rhombohedral Sb8Te3 [R-3m, #166] was studied in r²SCAN+D4, where its volume equals 33.7 Å³/atom. rhombohedral NaGdGe30Te24Se8 [R3m, #160] was studied in HSE06, where its computed energy gap equals 0.76 eV. trigonal BiInS3 [P321, #150] was studied in r²SCAN+rVV10, where its net magnetization equals 0.00 μB/atom. monoclinic Y12Bi3RhSe8 [C2/m, #12] was studied in RPBE, where its RPBE adsorption energy of N equals -0.98 eV. Within PBEsol, monoclinic Pr2ScGaO6 [P21/c, #14] is found to have a ΔE(f → empty bands) in the Hubbard-I limit of 5.6 eV. orthorhombic Co3Ni4ZnGa4 [Pmma, #51] was studied in r2SCAN, where its enthalpy of formation equals -0.26 eV/atom. tetragonal Mg3Rh2Pd2Bi (001) [P4/nmm, #129] was studied in r2SCAN (remark: on (001), S nearest to Bi, H to Rh), where its Ea(H2S(g) dissociative adsorption, r2SCAN) equals 0.72 eV, its H2S dissociation barrier relative to the adsorbed molecule at the r2SCAN level equals 0.86 eV and its H2S dissociation TS energy (r2SCAN) equals 0.72 eV. rhombohedral HfZr2WC4 [R-3m, #166] was studied in r2SCAN, where its volume equals 12.1 Å³/atom. Within r2SCAN, hexagonal Be3Ga2Si6O18 [P6/mcc, #192] is found to have a modulus of rigidity of 73 GPa and a Young's modulus E of 193 GPa. The (061) surface of CaCoSi2 [Cmcm] (no spin) was studied in r2SCAN, where its work function equals 3.81 eV. Within HSE06, monoclinic NdTiO3Cl [C2/m, #12] (remark: 4f levels left out) is found to have a computed smallest direct band-gap energy Eg,dir of 5.07 eV. Within r²SCAN+U, rhombohedral MnFeRhSb2(PO4)6 [R3, #146] is found to have an incompressibility of 78 GPa. Within r2SCAN, orthorhombic TiV2Tc2Co [Cmmm, #65] is found to have a largest local moment of 1.40 μ_B, a magnetization of 0.16 T, a magnitude of the spin polarisation of the Fermi-level density of states of 62 % and an E(lowest non-FM order) − E(FM) of 21 meV per magnetic atom. Within r²SCAN+rVV10, rhombohedral TaNCl [R-3m, #166] is found to have a net magnetization of 0.00 μB/atom. monoclinic LiCuMgSiO4 [Pc, #7] was studied in r2SCAN, where its enthalpy of formation equals -2.36 eV/atom. orthorhombic Si [Pbam, #55] was studied in r²SCAN+rVV10, where its enthalpy of formation equals 0.04 eV/atom. Within r²SCAN+rVV10, tetragonal AgAu2NbTe4 [P-42m, #111] is found to have a volume of 30.5 Å³/atom. trigonal La7C36O6 [P-31m, #162] was studied in r²SCAN+rVV10, where its net magnetization equals 0.00 μB/atom. orthorhombic ScGe2 (061) [Cmcm, #63] was studied in r2SCAN, where its surface energy γ equals 1.01 J m⁻². trigonal La6Rh5 (10-10) [P-31m, #162] was studied in r2SCAN, where its work function equals 2.47 eV. Within r²SCAN+rVV10, monoclinic InSe [C2/m, #12] is found to have an exfoliation energy of 22.5 meV/Å^2 and a non-dispersion part of the exfoliation energy of 7.5 meV/Å^2. delafossite CuGaO2 [R-3m] was studied in r2SCAN, where its volume equals 10.9 Å³/atom. Measurements on CuGaO2 (R-3m) find a volume of 11.32 Å³/atom (diffraction). Within r2SCAN, orthorhombic DyGaO3 [Pnma, #62] is found to have an enthalpy of formation of -3.01 eV/atom. monoclinic Sr3Ce2O6 [C2/m, #12] was studied in r2SCAN, where its incompressibility equals 80 GPa.